Within GGA-PBEsol, alpha-BeSO4 (biaxial ε∥ = -2%, (001) plane) is found to have an incompressibility of 35 GPa.
trigonal Zn2SSe [P3m1, no. 156] (biaxial ε∥ = -0.8%, (0001) plane) was studied in GGA-PBEsol, where its incompressibility equals 75 GPa.
Within GGA-PBEsol, tetragonal MgC2 [I4/mmm, no. 139] is found to have an incompressibility of 74 GPa.
Within MACE-MPA-0 (machine-learned potential), trigonal LaCd2Ge2 [P-3m1, no. 164] is found to have an incompressibility of 56 GPa.
Within PET-MAD-S 1.6 (machine-learned potential), CsCl-type RuTi is found to have an incompressibility of 167 GPa.
Within PET-OMAD-S (machine-learned potential), cubic Sc4SbP3 [Pm-3m, no. 221] is found to have an incompressibility of 94 GPa.
trigonal TiNbN2 [P-3m1, no. 164] was studied in PET-MAD-S 1.6 (machine-learned potential), where its incompressibility equals 244 GPa.
ScCu2Al [Fm-3m] was studied in GGA-PBEsol, where its incompressibility equals 118 GPa.
rock-salt LaP [Fm-3m] was studied in r²SCAN, where its incompressibility equals 76 GPa. In experiments on it, the bulk modulus is 67 GPa.
Within GGA-PBEsol, hexagonal SiGe [P-6m2, no. 187] (biaxial ε∥ = +1.2%, (0001) plane) is found to have an incompressibility of 74 GPa.
Within GGA-PBEsol, cubic Li3Sb (uniaxial strain ε = -1.6% along [110]) is found to have an incompressibility of 35 GPa.
Within PET-OMAD-S (machine-learned potential), tetragonal Al4P3As [P-4m2, no. 115] is found to have an incompressibility of 79 GPa.
chalcopyrite AgGaSe2 [I-42d, no. 122] was studied in PET-OMAD-S (machine-learned potential), where its incompressibility equals 57 GPa. Measurements on it find a bulk modulus of 59.8 GPa (chalcopyrite).
hexagonal YZn5 [P6/mmm, no. 191] was studied in PET-OMAD-S (machine-learned potential), where its incompressibility equals 88 GPa.
Within GGA-PBEsol, wurtzite ZnS [P63mc] is found to have an incompressibility of 79 GPa. When it is measured, the bulk modulus is 76 GPa (single crystal).
Within GGA-PBEsol, trigonal TiWN [P3m1, no. 156] is found to have an incompressibility of 274 GPa.
Within rev-vdW-DF2, cubic PbTe [Fm-3m, no. 225] (lattice fixed to that of BaTe) is found to have an incompressibility of 14 GPa. As measured, unstrained PbTe (NaCl type, Fm-3m) has a bulk modulus of 41.1 GPa (single crystal, 298 K, ultrasonic).
Within GGA-PBEsol, hcp Sc [P63/mmc, no. 194] is found to have an incompressibility of 58 GPa. Experimentally, Sc (P63/mmc) has a bulk modulus of 56.7 GPa (298 K).
Within GGA-PBEsol, tetragonal MgHgS2 [P-4m2, no. 115] (biaxial ε∥ = +1%, (001) plane) is found to have an incompressibility of 57 GPa.
hexagonal RhAl3 [P-6m2, no. 187] was studied in PET-OMAD-S (machine-learned potential), where its incompressibility equals 99 GPa.
rock-salt NaI was studied in GGA-PBEsol, where its incompressibility equals 17 GPa. In experiments on it, the bulk modulus is 15.1 GPa (rocksalt, 293 K).
cubic TiWCuNi [F-43m, no. 216] was studied in EAM (force field) (remark: doubtful: the cell is unstable against strain in DFT), where its incompressibility equals 178 GPa.
Within SevenNet-l3i5+D3(BJ) (machine-learned potential), trigonal HfSiC2 [P3m1, no. 156] is found to have an incompressibility of 167 GPa.
Within GGA-PBEsol, 3R-InCuO2 is found to have an incompressibility of 134 GPa.
Within GGA-PBEsol, rhombohedral GaScN2 [R3m, no. 160] is found to have an incompressibility of 159 GPa.
Within r²SCAN, hexagonal TiNb2N3 [P-6m2, no. 187] is found to have an incompressibility of 309 GPa.
trigonal ScAlN2 [P3m1, no. 156] was studied in GGA-PBE, where its incompressibility equals 156 GPa.
Within PET-OMAD-S+D3(BJ) (machine-learned potential), cubic BaCl2 [Fm-3m, no. 225] (lattice fixed to that of SrCl2) is found to have an incompressibility of 65 GPa. Experimentally, unstrained BaCl2 (Pnma) has a bulk modulus of 47.2 GPa.
Within AM05, cubic ZrOs [Pm-3m, no. 221] is found to have an incompressibility of 228 GPa.
rock-salt RbCl [Fm-3m, no. 225] was studied in GGA-PBEsol, where its incompressibility equals 17 GPa. Experiment gives it a bulk modulus of 16.2 GPa (rock salt, single crystal, 295 K, adiabatic, ultrasonic pulse).
Within GGA-PBEsol, rhombohedral BeZnSe2 [R3m, no. 160] is found to have an incompressibility of 71 GPa.
Within GGA-PBEsol, trigonal BeZnS2 [P3m1, no. 156] (uniaxial strain ε = +2% along [0001]) is found to have an incompressibility of 81 GPa.